RbZnP (No. 194)
functional: r2SCANh
cell volume per atom: 26.1 Å^3/atom

NaRaP (P63/mmc)
functional: r2SCAN+rVV10
cell volume per atom: 30.1 Å^3/atom

NaPdH (No. 63)
functional: r²SCAN
cell volume per atom: 13.7 Å^3/atom

zirconium monochloride (No. 164)
functional: vdW-DF3-opt2
cell volume per atom: 21.8 Å^3/atom
observed: ZrCl (R-3m): volume 22.37 Å³/atom (diffraction)

KSnSb (No. 160)
functional: r2SCAN+rVV10
cell volume per atom: 36.1 Å^3/atom
observed: KSnSb (P63mc): volume 35.89 Å³/atom (diffraction)

HfAuBe (P-62m)
functional: r²SCAN
cell volume per atom: 16.1 Å^3/atom

Na2TiBr6 (R-3)
functional: r2SCAN+rVV10
cell volume per atom: 28.2 Å^3/atom

AgMo3Se3 (Imma)
functional: r2SCAN+rVV10
cell volume per atom: 20.1 Å^3/atom

NaTlSb2S4 (No. 5)
functional: r2SCAN+rVV10
cell volume per atom: 26.0 Å^3/atom

CsCoTi2O6 (No. 162)
functional: r2SCAN+rVV10
cell volume per atom: 15.4 Å^3/atom

TaS2 (C2/m)
functional: optB86b-vdW
cell volume per atom: 19.2 Å^3/atom
observed: TaS2 (Fmm2): volume 35.06 Å³/atom (diffraction)

RuH3 (No. 221)
functional: r²SCAN
cell volume per atom: 5.5 Å^3/atom